We ran GLLB-SC on PbMgSSe in C2/m and found that its mean electron mass is 0.43 m_e.

We ran r2SCAN on TaTiWMo in F-43m, no. 216 and found that its elastic constant C44 is 49.21 GPa, its Poisson's ratio (Hill average) is 0.385, its longitudinal speed of sound in a polycrystal is 4.742 km/s, its transverse speed of sound in a polycrystal is 2.052 km/s and its elastic Debye temperature is 272.0 K.

When SrCaSe4 in C2 is calculated with OFR2, the volume is 27 Å³/atom.

Measurements on unstrained Ba2CaWO6 (I4/m) find a band gap of 3.6 eV (powder, diffuse reflectance). We ran rMGGAC on barium calcium tungstate in C2/m, no. 12 (uniaxial strain ε = +1% along [001]) and found that its theoretical smallest direct gap is 3.514 eV.

We ran LDA on Bi3O4Cl in P4/mmm, no. 123 (using the Bi3O4Br cell parameters) and found that its theoretical smallest direct gap is 1.492 eV.

When Ca2CuN2 in I4/mmm, no. 139 is calculated with PBEsol, the density of states within about 0.2 eV of the Fermi level is 0.660 states/eV per atom, the shear modulus (Hill average) is 48.65 GPa, the Young's modulus (Hill average) is 124.0 GPa, the elastic constant C11 is 146.2 GPa, the elastic constant C12 is 64.30 GPa and the elastic constant C13 is 45.73 GPa.

When In4Sn in C2/m, no. 12 (+1.5% (001) biaxial strain) is calculated with r2SCAN, the volume is 27 Å³/atom.

In experiments on Cu2ZnSnSe4 (I-4) at ambient pressure, the highest zone-centre phonon is 236 cm⁻¹ (powder, Raman). When kesterite CZTSe (at a pressure of 4.5 GPa) is calculated with PBEsol (remark: without LO-TO splitting), the top optical phonon is 244 cm-1.